Computed values

| compound | symmetry | method | shear modulus [GPa] | Young's modulus of elasticity [GPa] | Poisson's ratio | ρ [g/cm^3] | bulk modulus [GPa] | elastic anisotropy (universal index) | expt. |
|---|---|---|---|---|---|---|---|---|---|
| Fe3 Ni4 | Immm, no. 71 | r2SCAN | 80.6 | 212 | 0.32 | 8.60 | 193 | 1.2 | - |
| Cs1 O2 Sm1 | P63/mmc, no. 194 | r2SCAN | 39.7 | 102 | 0.29 | 6.70 | 79.5 | 1.6 | - |
| Y2NiCoO6 | P21/c | r²SCAN+U | 80.3 | 212 | 0.32 | 6.09 | 192 | 0.29 | - |
| Ag2 F7 Zn2 | Fd-3m, no. 227 | r2SCAN | 24.7 | 68.4 | 0.39 | 5.71 | 100 | 0.00 | - |
| Cu1 Ge2 In3 La3 | P-62m, no. 189 | r2SCAN | 33.5 | 86.2 | 0.29 | 7.21 | 66.7 | 0.83 | - |
| C4H3N2O3PZn | P21/c, no. 14 | r²SCAN+rVV10 | 14.3 | 37.0 | 0.30 | 2.53 | 19.4 | 3.7 | - |
| Gd10Si8O3 | P6/mmm | r2SCAN | 64.1 | 158 | 0.23 | 7.21 | 96.7 | 0.17 | - |
| Bi1 Ga1 O6 Ru1 | P42nm, no. 102 | r2SCAN | 90.1 | 231 | 0.28 | 7.61 | 173 | 1.8 | - |
| Al1 Pd2 Pt1 | I4/mcm, no. 140 | r2SCAN | 58.6 | 160 | 0.37 | 12.4 | 198 | 1.1 | - |
| Fe1 Ge3 Ir4 La2 | P-4m2, no. 115 | r2SCAN | 56.3 | 151 | 0.34 | 11.9 | 161 | 0.14 | - |
| zinc blende beryllium sulphide | F-43m, no. 216 | r2SCAN | 70.0 | 169 | 0.21 | 2.36 | 97.4 | 0.37 | density = 2.36 g/cm³ (ZnS type), bulk modulus = 105 GPa |
| Co2 In1 Y2 | Immm, no. 71 | r2SCAN | 35.5 | 91.3 | 0.29 | 6.62 | 70.7 | 0.78 | - |